{"formula": "KCo2As2", "sg": "I4/mmm", "xc": "r2SCAN+rVV10", "density of states within about 0.2 eV of the Fermi level [states/eV per atom]": 0.387}
{"formula": "YPt5", "sg": "F-43m", "case": "same cell size and shape as YAu5", "xc": "HSE", "density of states within about 0.2 eV of the Fermi level [states/eV per atom]": 0.618}
{"formula": "Ti4Mg3", "sg": "P6/mmm", "xc": "SCAN", "density of states within about 0.2 eV of the Fermi level [states/eV per atom]": 1.419}
{"formula": "epsilon-tricobalt nitride", "case": "uniaxial strain ε = -0.75% along [0001]", "xc": "GGA-PBEsol", "density of states within about 0.2 eV of the Fermi level [states/eV per atom]": 1.202, "spin polarisation near the Fermi level [%]": -42.47, "largest spin moment on one atom [μB]": 0.842, "energy relative to the unstrained cell [meV/atom]": 0.344, "uniaxial stress, positive in tension [GPa]": -1.628}
{"formula": "BaAu2Ga", "sg": "R-3m", "xc": "GGA-PBEsol", "density of states within about 0.2 eV of the Fermi level [states/eV per atom]": 0.465, "mean Fermi velocity [10⁵ m/s]": 6.923, "shear modulus (Hill average) [GPa]": 20.12, "Young's modulus (Hill average) [GPa]": 54.22, "elastic constant C11 [GPa]": 101.3, "elastic constant C12 [GPa]": 53.36}
{"formula": "W3Mn", "sg": "Fm-3m", "xc": "GGA-PBEsol", "density of states within about 0.2 eV of the Fermi level [states/eV per atom]": 0.913, "spin polarisation near the Fermi level [%]": 35.00, "shear modulus (Hill average) [GPa]": 132.9, "Young's modulus (Hill average) [GPa]": 343.7, "elastic constant C11 [GPa]": 456.9, "elastic constant C12 [GPa]": 187.2}
{"formula": "CoPd3", "sg": "P4/mmm", "case": "(001) plane strained biaxially by +2%, remaining dimensions unchanged", "experiment": "unstrained CoPd3 (alloy, Fm-3m): ordered moment = 2 μB (for Co, neutron diffuse scattering)", "xc": "GGA-PBEsol", "density of states within about 0.2 eV of the Fermi level [states/eV per atom]": 1.080, "mean Fermi velocity [10⁵ m/s]": 3.335, "spin polarisation near the Fermi level [%]": -58.99, "largest spin moment on one atom [μB]": 2.111, "mean in-plane stress, positive in tension [GPa]": 7.827}
{"formula": "TiMoSSe3", "sg": "P3m1", "xc": "GFN1-xTB (tight binding)", "remark": "doubtful: it relaxed to a cell whose proportions differ from the given one's by over 8%", "density of states within about 0.2 eV of the Fermi level [states/eV per atom]": 0.635}